Simulation summary

## STO (P6₃/mmc)
PBEsol results
unit-cell parameter a: 5.549 Å
unit-cell parameter c: 13.69 Å
mass density: 5.005 g/cm3
average distance from each atom to its closest neighbor: 2.074 Å
d_min(Ti–first shell): 1.894 Å
longest Ti–X distance (X = first-shell neighbor): 2.004 Å
measured: SrTiO3 (Pm-3m): density = 5.13 g/cm³ (specific gravity)

## CoIrMn₂ (C2/m)
PBEsol results
remark: not the ground state
unit-cell parameter a: 8.311 Å
cell length b: 2.560 Å
unit-cell parameter c: 4.315 Å
mass density: 13.28 g/cm3
average distance from each atom to its closest neighbor: 2.432 Å
β angle of the conventional unit cell: 100.3 °

## MoSeTe, isolated sheet
r2SCAN results
unit-cell parameter a: 3.435 Å
cell length b: 5.931 Å
average distance from each atom to its closest neighbor: 2.596 Å
z_max − z_min of the atomic positions: 3.741 Å

## FeTe (Cmcm)
PBEsol results
unit-cell parameter a: 3.824 Å
cell length b: 6.651 Å
unit-cell parameter c: 5.258 Å
mass density: 9.111 g/cm3
average distance from each atom to its closest neighbor: 2.573 Å
measured: FeTe (tetragonal, P4/nmm): density = 6.8 g/cm³ (298 K)

## PbSSnTe (R3m), +1.2% (112̄0) biaxial strain
PBE results
unit-cell parameter a: 4.410 Å
unit-cell parameter c: 21.83 Å
mass density: 6.649 g/cm3
average distance from each atom to its closest neighbor: 2.973 Å
d_min(S–first shell): 2.899 Å
longest S–X distance (X = first-shell neighbor): 3.193 Å

## NbWSe3Te (P3m1), +0.75% biaxial strain in the (0001) plane
PBE+D3(BJ) results
unit-cell parameter a: 3.412 Å
unit-cell parameter c: 12.94 Å
mass density: 8.164 g/cm3
average distance from each atom to its closest neighbor: 2.599 Å
d_min(Nb–first shell): 2.569 Å
longest Nb–X distance (X = first-shell neighbor): 2.774 Å

## chalcopyrite zinc tin phosphide (I4̄2d)
PBEsol results
unit-cell parameter a: 5.623 Å
unit-cell parameter c: 11.28 Å
mass density: 4.581 g/cm3
average distance from each atom to its closest neighbor: 2.401 Å
d_min(Sn–first shell): 2.518 Å
longest Sn–X distance (X = first-shell neighbor): 2.518 Å
measured: a = 5.65, c = 11.3 Å (chalcopyrite, 298 K), density = 4.527 g/cm³ (chalcopyrite, X-ray)

## LiO₂V (R3̄m)
PBEsol results
unit-cell parameter a: 2.764 Å
unit-cell parameter c: 14.89 Å
mass density: 4.546 g/cm3
average distance from each atom to its closest neighbor: 2.008 Å
d_min(V–first shell): 1.994 Å
longest V–X distance (X = first-shell neighbor): 1.994 Å
measured: a = 2.84, c = 14.7 Å (α-NaFeO2 type), density = 4.4 g/cm³

## CoFe (P6̄m2), -1.5% (0001) biaxial strain
PBE results
unit-cell parameter a: 2.462 Å
unit-cell parameter c: 4.248 Å
mass density: 8.550 g/cm3
average distance from each atom to its closest neighbor: 2.462 Å
d_min(Fe–first shell): 2.462 Å
longest Fe–X distance (X = first-shell neighbor): 2.556 Å
measured: unstrained CoFe (wairauite, Pm-3m): density = 8.23 g/cm³ (calculated from X-ray cell)

## Cd₂S₆SeZn₅ (R3m)
PBE results
unit-cell parameter a: 3.958 Å
unit-cell parameter c: 68.84 Å
mass density: 4.391 g/cm3
average distance from each atom to its closest neighbor: 2.397 Å

## 3R-MoSSe
PBE+D3(BJ) results
unit-cell parameter a: 3.215 Å
unit-cell parameter c: 18.37 Å
mass density: 6.271 g/cm3
average distance from each atom to its closest neighbor: 2.443 Å

## Y2Re4SiGeC2 (Amm2), at 6 GPa
r2SCAN results
unit-cell parameter a: 7.291 Å
cell length b: 3.917 Å
unit-cell parameter c: 10.79 Å
mass density: 11.29 g/cm3
average distance from each atom to its closest neighbor: 2.191 Å
d_min(C–first shell): 1.922 Å

## Al₂InN₆Sc₃ (P4mm)
PBE results
unit-cell parameter a: 3.153 Å
unit-cell parameter c: 13.17 Å
mass density: 4.916 g/cm3
average distance from each atom to its closest neighbor: 2.095 Å
d_min(N–first shell): 2.043 Å
longest N–X distance (X = first-shell neighbor): 2.476 Å

## Ba₂O₈Ti₃Y (P4/mmm)
PBE results
unit-cell parameter a: 3.988 Å
unit-cell parameter c: 11.53 Å
mass density: 5.749 g/cm3
average distance from each atom to its closest neighbor: 2.138 Å
d_min(Ti–first shell): 1.962 Å
longest Ti–X distance (X = first-shell neighbor): 2.109 Å

## CoPdPtZn (Pmm2), +2% (100) biaxial strain
PBE results
unit-cell parameter a: 2.748 Å
cell length b: 3.690 Å
unit-cell parameter c: 5.684 Å
mass density: 12.27 g/cm3
average distance from each atom to its closest neighbor: 2.673 Å
d_min(Pd–first shell): 2.702 Å

## HfZrO4 (P-4m2), -0.5% biaxial strain in the (110) plane
PBE results
unit-cell parameter a: 3.603 Å
unit-cell parameter c: 5.220 Å
mass density: 8.178 g/cm3
average distance from each atom to its closest neighbor: 2.077 Å
d_min(O–first shell): 2.076 Å
longest O–X distance (X = first-shell neighbor): 2.078 Å

## Pb₇SeTe₆ (C2/m), +1.6% (001) biaxial strain
PBEsol results
unit-cell parameter a: 20.02 Å
cell length b: 4.595 Å
unit-cell parameter c: 10.91 Å
mass density: 8.186 g/cm3
average distance from each atom to its closest neighbor: 3.182 Å
d_min(Pb–first shell): 3.109 Å

## CoFe₂Ni₄Pt (Pmm2), +3% uniaxial deformation along [010]
PBEsol results
unit-cell parameter a: 3.529 Å
cell length b: 3.714 Å
unit-cell parameter c: 6.949 Å
mass density: 10.95 g/cm3
average distance from each atom to its closest neighbor: 2.446 Å
d_min(Pt–first shell): 2.533 Å

## Li₂NbO₆Ta (R3), ordering with R3 symmetry, 25% of pairs unlike
PBE results
unit-cell parameter a: 5.250 Å
unit-cell parameter c: 14.45 Å
mass density: 5.542 g/cm3
average distance from each atom to its closest neighbor: 1.960 Å

## barium disilicide (P6/mmm)
r2SCAN results
unit-cell parameter a: 4.114 Å
unit-cell parameter c: 5.117 Å
mass density: 4.285 g/cm3
average distance from each atom to its closest neighbor: 2.747 Å
measured: a = 4.39, c = 4.83 Å (diffraction); BaSi2 (orthorhombic BaSi2 type, Pnma): density = 3.54 g/cm³

## cadmium metastannate (C2/m), -2.4% uniaxial deformation along [010]
r2SCAN results
unit-cell parameter a: 12.10 Å
cell length b: 3.178 Å
unit-cell parameter c: 7.373 Å
mass density: 6.829 g/cm3
average distance from each atom to its closest neighbor: 2.057 Å
d_min(Sn–first shell): 1.989 Å
measured: unstrained CdSnO3 (perovskite type, Pnma): density = 7.615 g/cm³ (X-ray cell volume)

## BaO₆PbSn₂ (Pmm2)
PBE results
unit-cell parameter a: 4.163 Å
cell length b: 8.304 Å
unit-cell parameter c: 4.161 Å
mass density: 7.826 g/cm3
average distance from each atom to its closest neighbor: 2.200 Å

## hafnia (P4₂/nmc), -1.5% uniaxial deformation along [001]
PBEsol results
unit-cell parameter a: 3.558 Å
unit-cell parameter c: 5.054 Å
mass density: 10.92 g/cm3
average distance from each atom to its closest neighbor: 2.064 Å
d_min(Hf–first shell): 2.064 Å
longest Hf–X distance (X = first-shell neighbor): 2.064 Å
measured: unstrained HfO2 (phase not stated): density = 10.108 g/cm³ (X-ray diffraction)

## CrLiS₂ (C2/m), +1.6% (001) biaxial strain
PBEsol results
unit-cell parameter a: 5.913 Å
cell length b: 3.497 Å
unit-cell parameter c: 5.901 Å
mass density: 3.349 g/cm3
average distance from each atom to its closest neighbor: 2.432 Å
d_min(S–first shell): 2.391 Å
measured: unstrained CrLiS2 (ordered NiAs type, P-3m1): density = 3.26 g/cm³ (X-ray density, X-ray diffraction)

## rhombohedral graphite (carbon), -0.75% (0001) biaxial strain
rev-vdW-DF2 results
unit-cell parameter a: 2.447 Å
unit-cell parameter c: 9.959 Å
mass density: 2.317 g/cm3
average distance from each atom to its closest neighbor: 1.413 Å
d_min(C–first shell): 1.413 Å
longest C–X distance (X = first-shell neighbor): 1.413 Å
measured: unstrained C (3R graphite, R-3m): a = 2.46 Å; unstrained C (hex, P63/mmc): density = 2.26 g/cm³

## Fe₂Mn (I4/mmm), -1.5% uniaxial deformation along [110]
PBEsol results
remark: doubtful
unit-cell parameter a: 2.421 Å
unit-cell parameter c: 10.63 Å
mass density: 8.889 g/cm3
average distance from each atom to its closest neighbor: 2.421 Å
d_min(Fe–first shell): 2.421 Å
longest Fe–X distance (X = first-shell neighbor): 2.530 Å

## Al₂HfO₆Sr (Imm2), +3% (100) biaxial strain
PBE results
unit-cell parameter a: 5.290 Å
cell length b: 7.735 Å
unit-cell parameter c: 5.407 Å
mass density: 6.246 g/cm3
average distance from each atom to its closest neighbor: 1.987 Å
d_min(Al–first shell): 1.882 Å

## germanium
PBEsol results
unit-cell parameter a: 5.674 Å
mass density: 5.282 g/cm3
average distance from each atom to its closest neighbor: 2.457 Å
measured: a = 5.65 Å (experimental reference value), density = 5.36 g/cm³ (diamond, 293 K)

## NbO₄V (Cmmm), +3% (010) biaxial strain
PBEsol results
unit-cell parameter a: 6.768 Å
cell length b: 6.573 Å
unit-cell parameter c: 3.039 Å
mass density: 5.106 g/cm3
average distance from each atom to its closest neighbor: 1.997 Å
d_min(V–first shell): 1.975 Å

## low quartz (silicon dioxide)
PBEsol results
unit-cell parameter a: 4.958 Å
unit-cell parameter c: 5.452 Å
mass density: 2.579 g/cm3
average distance from each atom to its closest neighbor: 1.621 Å
shortest Si nearest-neighbor distance: 1.621 Å
measured: a = 4.913, c = 5.405 Å (quartz, 298 K), density = 2.65 g/cm³ (α-quartz (low quartz))

## MnFe (P4/mmm)
PBEsol results
remark: doubtful
unit-cell parameter a: 2.422 Å
unit-cell parameter c: 3.434 Å
mass density: 9.131 g/cm3
average distance from each atom to its closest neighbor: 2.422 Å

## silver nickelate (R3̄m), pressurized to 5 GPa
PBE results
unit-cell parameter a: 2.889 Å
unit-cell parameter c: 17.66 Å
mass density: 7.752 g/cm3
average distance from each atom to its closest neighbor: 2.101 Å
mean bond length between the Ag site and its 6 nearest neighbours: 2.550 Å
measured: AgNiO2 (R-3m) at ambient pressure: a = 2.939, c = 18.37 Å (diffraction)